{"compound": "TlPt2S3", "space_group": "P-3m1, #164", "system": "+1.5% equibiaxial strain in (0001), other strain components zero", "method": "PBE", "E_strained − E_unstrained [meV/atom]": 3.966, "mean biaxial stress (tension positive) [GPa]": 1.832}
{"compound": "FeSi-type RuSi", "method": "GW (G₀W₀@PBE)", "remark": "doubtful: the step to a band edge, which was taken from another method's bands, may not hold here", "calculated energy band gap [eV]": 0.3, "observed": "band gap 0.31 eV (activated resistivity)"}
{"compound": "orthorhombic tridymite (SiO2)", "space_group": "C222_1, #20", "system": "uniaxially strained by +0.5% along [100]", "method": "PBEsol", "remark": "doubtful", "directionally averaged hole effective mass (harmonic mean) [m0]": 2.322}
{"compound": "KLaNb2O6", "space_group": "P4/mmm", "system": "+5.4% shear strain between [001] and [100]", "method": "PET-MAD-S 1.6 (machine-learned potential)", "E_strained − E_unstrained [meV/atom]": 8.080, "shear stress [GPa]": 3.607}
{"compound": "Sn2Ga2S5", "space_group": "P-3m1", "method": "rev-vdW-DF2", "D(E) averaged from about 0.2 eV below to about 0.2 eV above EF [states/eV per atom]": 0.180}
{"compound": "Zr6TiGeO16", "space_group": "C2", "method": "PBE", "E_f [eV atom⁻¹]": -3.2}
{"compound": "Li2PdH4", "space_group": "I4/mmm", "method": "LDA", "remark": "without LO-TO splitting", "highest-frequency Γ mode without LO–TO splitting [1/cm]": 1928}
{"compound": "AlGaNAs", "space_group": "P3m1, #156", "system": "uniaxially strained by -1.5% along [0001]", "method": "PBE", "lattice parameter along the a axis [Å]": 3.571, "c [Å]": 5.958, "D_calc [g/cm³]": 4.684, "avg. NN distance rNN [Å]": 2.100, "smallest first-neighbour distance of arsenic [Å]": 2.340, "distance from arsenic to the furthest atom in its first coordination sphere [Å]": 2.476}
{"compound": "MoLaMgKO6", "space_group": "F-43m, #216", "method": "LDA", "remark": "doubtful: it includes the strain energy of another functional's geometry", "E_f [eV atom⁻¹]": -2.8}
{"compound": "YMg2CAs", "space_group": "P4mm, #99", "system": "using the Mg2YCP cell parameters", "method": "PBEsol", "D(E) averaged from about 0.2 eV below to about 0.2 eV above EF [states/eV per atom]": 0.096}
{"compound": "cubic perovskite PbCsF3", "method": "HSE06@PBE", "calculated direct band gap [eV]": 3.699}
{"compound": "Ta3Ti3C4Si2", "space_group": "P3m1, #156", "system": "biaxial ε∥ = +3%, (10-10) plane", "method": "AM05", "D(E) averaged from about 0.4 eV below to about 0.4 eV above EF [states/eV per atom]": 0.377}